With r2SCAN, we obtain for TlIrHf<sub>4</sub> (space group P4/mmm, No. 123) a formation energy of -0.4 eV per atom.
With r2SCAN+rVV10, we obtain for TlTcO4 (space group I41/a) a density of 5.90 g/cm³, an energy above competing phases of -125 meV/atom and a cohesive energy of 4.87 eV/atom.
Calculations on β-zirconium monosilicide with r2SCAN+rVV10 yield a volume of 18 Å³ per atom. Experimentally, it has a volume of 17.49 Å³/atom (diffraction).
Calculations on a layer of Ga<sub>3</sub>InP<sub>4</sub> on −1%-strained GaAs, starting with the cation plane with PBEsol yield a size of the barrier's strain of 0.999 %.
Calculations on the (100) surface of Ba2AlTaO6 (space group Fm-3m) with r2SCAN yield a surface energy of 1.3 J/m².
With r2SCAN, we obtain for CoTbGe<sub>3</sub> (space group Cmmm, No. 65) (remark: 4f moments left out) a magnetic moment of 0.0 μB per atom.
Calculations on Al<sub>6</sub>ThSm (space group P-6m2, No. 187) with r2SCAN yield a formation energy of -0.5 eV per atom.
With r2SCAN+rVV10, we obtain for the (11-1) facet of AuSrN (space group C2/m, No. 12) a work function of 3.4 eV.
With r2SCAN+rVV10, we obtain for IrRhBa<sub>2</sub>Sb<sub>2</sub> (space group P-4m2, No. 115) a volume of 27 Å³ per atom.
Calculations on Pt3Ge/Ru(0001) at −2% strain, 150 °C with RPBE adsorption energies and vibrations in a desorption rate by detailed balance yield a desorption temperature of 200 K.
Calculations on PbVO3Cl (space group Pnma) with r2SCAN+rVV10 yield a magnetic moment of 0.0 μB per atom.
With r2SCAN, we obtain for AlSbO4 (space group Cmmm) a formation energy of -2.3 eV per atom.
Calculations on LiZr2Te3 (space group P63/mmc) with r2SCAN+rVV10 yield an energy above competing phases of 10 meV/atom and a states at Fermi level of 0.54 per eV per atom.
With r2SCAN, we obtain for the (10-11) surface of Mg2In (space group P-62m) a surface energy of 0.6 J/m².
With r2SCAN, we obtain for K7AgSc8Cl16F16 (space group Fmm2) a bulk modulus of 22 GPa.
With r2SCAN, we obtain for ThUAl4 (space group F-43m) a volume of 21 Å³ per atom.